Simulation summary

When the (100) surface of Sr2Pt2Cd (Immm) (4.5 Å film) is calculated with DFT-PBEsol, the γ_surf is 0.77 J m-2.

When F substituting for O (site 1 of 2) in HfThSi2O8 (I-4m2) (1 in 24) is calculated with r2SCAN+D3(BJ), the total magnetic moment per cell is 1 μ_B and the largest single-site spin moment (m_max) is 0.233 μ_B.

We ran PBE+D3(BJ) on CdAg (R-3m) and found that its theoretical band gap is 0.00 eV. Experiment gives CdAg (Pm-3m) a band gap of 0 eV (metallic, no gap).

When In substituting for Al in delafossite AgAlO2 (R-3m) (1 in 7) is calculated with DFT-PBE, the theoretical max. energy gap near EF is 1.269 eV and the theoretical E_LUMO − E_HOMO is 1.269 eV. Measurements on undoped AgAlO2 (R-3m) find an optical gap of 3.6 eV (powder, diffuse reflectance).

We ran PET-OMat-S (machine-learned potential) on Be4Ag3LiP4 (I4mm) and found that its atomic volume is 14.2 Å3/atom.

When a (010)-oriented surface of Co2Pd3CrO6 (C2/m) (4.3 Å thick film) is calculated with DFT-PBEsol, the net magnetization is 0.51 Bohr magnetons per atom.

When the (110) surface of Co (Fm-3m) (13.7 Å film) is calculated with DFT-PBE, the γ_surf is 2.48 J m-2. Experimentally, Co (Fm-3m) has a mean surface energy of 2.282 J/m² (high temperature, near melting point).

We ran DFT-PBE on a film, in (111) orientation, of tantalum metal (slab thickness of about 10 Å) and found that its DOS within ~0.2 eV of EF is 1.251 states/eV per atom.

We ran DFT-PBEsol on hexagonal close-packed yttrium and found that its atomic volume is 31.3 Å3/atom. When it is measured, the volume is 33.01 Å³/atom (diffraction).

We ran LAK on zinc-blende boron monophosphide (F-43m) and found that its atomic volume is 11.8 Å3/atom. As measured, it has a volume of 11.68 Å³/atom (diffraction).

We ran GFN1-xTB (tight binding) on AlGa2PAs2 (C2) and found that its atomic volume is 22.7 Å3/atom.

When Ga(Si) in Cs2SiSe4 (P-1) (site fraction 1/4) is calculated with DFT-PBEsol, the lattice parameter a is 7.357 Å, the length of lattice vector b is 8.472 Å, the c-axis length is 9.649 Å, the average distance from the impurity site to the 4 nearest atoms is 2.413 Å and the lattice volume change on a per-atom basis is -0.812 %.

We ran PET-OMAD-S (machine-learned potential) on P(S) in Hg4STe3 (I-42m) (site fraction 1/4) and found that its substitution energy is 0.85 eV.

We ran DFT-PBEsol on ZnMg3Se4 (P-43m) and found that its longitudinal sound velocity vl (polycrystalline) is 4.457 km s⁻¹, its transverse elastic wave velocity in the polycrystal is 2.136 km s⁻¹ and its ΘD (elastic) is 243.9 K.

When Sn3Y (Pm-3m) is calculated with DFT (LDA), the atomic volume is 24.3 Å3/atom.

When a neutral F vacancy in Sc3C2F (P-3m1) (24-atom cell, from the pure elements) is calculated with DFT-r2SCAN, the formation energy is 6.15 eV.